Simulation summary

* Cr2 O8 Se1 Sn1 (space group Cmmm): r2SCAN+U net moment 0.0 μB per atom
* As2Se3 (space group C2/m), (100) surface: r2SCAN+rVV10 ionization potential 5.3 eV
* Ba2 Bi1 O6 Ta1 (space group C2/m): r2SCAN0 energy of formation -2.8 eV per atom
* Na3TeF (space group Pm-3m), temperature: 900, bands: hse06, carriers: holes, doping: 19: AMSET without the carriers' screening of phonons (r2SCAN's bands fitted to HSE06's, without spin-orbit coupling) Seebeck coefficient with 10¹⁹ holes per cm³ at 900 K by AMSET 625 μV/K, peak power factor with holes at 900 K by AMSET 14.5 μW/(cm K²), peak power factor with holes at 900 K by AMSET along the best axis 14.5 μW/(cm K²), ratio of the best axis's peak power factor with holes at 900 K by AMSET to the worst axis's at that doping 1.0, peak figure of merit with holes at 900 K for an assumed lattice 0.91
* B1 Co3 Fe1 Y1 (space group P6/mmm): r²SCAN volume 13 Å³ per atom
* Ag2 Ge1 Te4 Zn1 (space group I-4): r2SCAN+rVV10 lattice thermal conductivity along a at 300 K by the Boltzmann equation in r2SCAN 1.21 W/(m K), lattice thermal conductivity along b at 300 K by the Boltzmann equation in r2SCAN 1.21 W/(m K), lattice thermal conductivity along c at 300 K by the Boltzmann equation in r2SCAN 1.15 W/(m K), free path beyond which half of the heat is carried at 300 K by the Boltzmann equation in r2SCAN 38.8 nm, mean lattice thermal conductivity with one isotope of each element at 300 K by the Boltzmann equation in r2SCAN 1.20 W/(m K), share of the heat-carrying phonons' scattering that is by four-phonon collisions at 300 K by the Boltzmann equation in r2SCAN 28.0 %
* Sb1 Sn5 Te4 (space group I4/mmm): r2SCAN, for the best-conducting or the mean polarisation (remark: above a zero of ε1 at 0.39 eV that is too damped to count) energy of the lowest plasmon for the best-conducting or the mean polarisation 14.82 eV
* Gd1 Mn3 O12 V4 (space group Im-3): r2SCAN+U volume 10 Å³ per atom
* cadmium fluoride (CdF2) (space group Fm-3m), temperature: 300: Boltzmann equation in PET-MAD, on a structure that the potential relaxed and DFT didn't mean lattice thermal conductivity at 300 K by the Boltzmann equation in a learned potential 4.68 W/(m K), lattice thermal conductivity in its best direction at 300 K by the Boltzmann equation in a learned potential 4.68 W/(m K), lattice thermal conductivity in its worst direction at 300 K by the Boltzmann equation in a learned potential 4.68 W/(m K), ratio of the best direction's lattice thermal conductivity to the worst's at 300 K by the Boltzmann equation in a learned potential 1.00, mean lattice thermal conductivity with one isotope of each element at 300 K by the Boltzmann equation in a learned potential 4.69 W/(m K), mean width of the phonons, as a share of their frequency, at 300 K by the Boltzmann equation in a learned potential 6.92 % [lab value: thermal conductivity = 4.4 W/(m K) (300 K, steady-state longitudinal heat flow)]
* silver(III) oxide (Ag2O3) (space group Fdd2): r²SCAN electronic permittivity 11.36, lowest optical vibration at Γ 108 cm⁻¹, highest vibration at Γ, with the longitudinal shift 614 cm⁻¹
* Te4 Zr1 (space group P4/mcc): r²SCAN free path beyond which half of the heat is carried at 300 K by the Boltzmann equation in r2SCAN 52.0 nm, share of the heat-carrying phonons' scattering that is by four-phonon collisions at 300 K by the Boltzmann equation in r2SCAN 3.3 %
* Ba2GeAs2 (space group P21/c): Boltzmann equation in r2SCAN+rVV10 share of the lattice thermal conductivity that is tunnelling between modes at 300 K by the Boltzmann equation in r2SCAN 7.47 %, ratio of the best direction's lattice thermal conductivity to the worst's at 300 K by the Boltzmann equation in r2SCAN 1.13, lattice thermal conductivity in its worst direction at 300 K by the Boltzmann equation in r2SCAN 1.65 W/(m K), mean width of the phonons, as a share of their frequency, at 300 K by the Boltzmann equation in r2SCAN 1.33 %, mean lattice thermal conductivity at 300 K by the Boltzmann equation in r2SCAN 1.77 W/(m K)
* strontium squarate (SrC4O4) (space group I4/mcm): r2SCAN+rVV10 (remark: with a line 99% as strong at 209 cm⁻¹) strongest Raman line between 120 and 400 cm⁻¹ 153 cm⁻¹
* Sc3Ru2Au (space group P-3m1), (10-12) surface: r²SCAN work function 4.1 eV
* Y2SbSe (space group Pmmn): anisotropic Eliashberg theory in r2SCAN superconducting temperature by anisotropic Eliashberg theory in r2SCAN 0.3 K
* Ge3 Hf5 (space group P6_3/mcm): the Boltzmann equation for a metal (on r2SCAN's electron-phonon coupling, with PBEsol's spin-orbit correction) mean free path of electrons at 300 K in r2SCAN, with any correction for spin-orbit coupling 6.3 nm, phonon-limited resistivity at 300 K in r2SCAN, with any correction for spin-orbit coupling 41.14 μΩ cm, resistivity at 300 K of a square wire 8 nm wide in r2SCAN, with any correction for spin-orbit coupling 34.0 μΩ cm, Drude lifetime of the electrons at 300 K in r2SCAN, with any correction for spin-orbit coupling 13.8 fs, ratio of the highest to the lowest resistivity by direction 2.30, phonon-limited resistivity at 300 K along the best direction 25.62 μΩ cm